Computed values

[LDA] YInV2O8 in No. 119, Ti on the vanadium site (Ti_{V}) (site 2 of 2), substitution level 1/8 (remark: doubtful: it includes the strain energy of another functional's geometry): substitution energy = 1.3 eV
[N12] ordered PtIn1.5Ga0.5 in No. 224: mixing energy relative to PtIn2 and PtGa2 in the Fm-3m structure = 42.07 meV/atom
[GGA-PBEsol] platinum disulfide in No. 227: volume per atom = 21 Å^3/atom [expt.: PtS2 (P-3m1): volume = 18.26 Å³/atom (diffraction)]
[HSE] Ta2Mo in No. 139, neutral antisite Ta on the Mo sublattice (Ta_{Mo}), Ta-rich limit, 27-atom supercell (remark: doubtful: it includes the strain energy of another functional's geometry): defect formation energy = 0.2 eV
[HSE] HfVS2Se2, neutral S vacancy defect (Va_{S}) (next to 1 Hf and 2 V) in a sheet, 36-atom supercell: N(E) within ~0.4 eV of E_F = 0.039 states/eV per atom, spin polarization near the Fermi level = 75.82 %, net spin magnetic moment per cell = 8 Bohr magnetons, maximum local spin moment = 1.485 Bohr magnetons
[HSEsol] EuHgPb (10-10) in No. 186, 12.9-Å-thick slab (remark: doubtful: it includes the strain energy of another functional's geometry): surface energy = 0.9 J m⁻²
[r²SCAN] Cu2Sb-type manganese aluminum germanide, Sn on the Ge site (Sn_{Ge}), 25% Sn substitution: N(E) within ~0.4 eV of E_F = 0.404 states/eV per atom, spin polarization near the Fermi level = 17.34 %, net spin magnetic moment per cell = 9.822 Bohr magnetons, maximum local spin moment = 2.749 Bohr magnetons
[HSE] Sr2ZrPbO6 in P21/c: computed width of the largest electronic gap close to E_F = 3.911 eV, computed HOMO-LUMO gap = 3.911 eV
[N12-SX] Sr2TeH2 (100) in No. 139, 8.2-Å-thick slab: computed minimum vertical band gap = 1.255 eV
[HSE] Ti2MoAl in No. 123: N(E) within ~0.2 eV of E_F = 0.444 states/eV per atom, Fermi-surface average of v_F = 4.765 10⁵ m/s
[r²SCAN] B2 PtAl (110) in No. 221, 10.8-Å-thick slab: N(E) within ~0.2 eV of E_F = 0.342 states/eV per atom
[PET-OMat-S (machine-learned potential)] FePt9Cu2 in No. 123, neutral antisite Fe on the Cu sublattice (Fe_{Cu}), relative to the pure elements, supercell of 48 atoms (remark: not the ground state): defect formation energy = -0.5 eV
[HSE] copper germanium sulfide in No. 44, C on the S site (C_{S}) (next to 2 Cu and 2 Ge), substitution level 1/15: N(E) within ~0.4 eV of E_F = 0.203 states/eV per atom
[GGA-PBEsol] BaSr3Sn2Te6 in No. 1: ΔE_f = -1.2 eV per atom
[r²SCAN] CrCoPt2 in No. 123, Cu on the Co site (Cu_{Co}), substitution level 1/8: lattice parameter a = 3.884 angstrom, c-axis length = 3.700 angstrom, average distance from the dopant site to its 12 nearest neighbors = 2.706 angstrom, lattice volume change on a per-atom basis = 0.472 %
[r²SCAN] ScNi2Zn in No. 123, neutral Ni vacancy defect (v_{Ni}), 32-atom supercell: average outward relaxation of the first-neighbor shell around the defect = -0.030 angstrom, largest atomic shift in the host crystal = 0.057 angstrom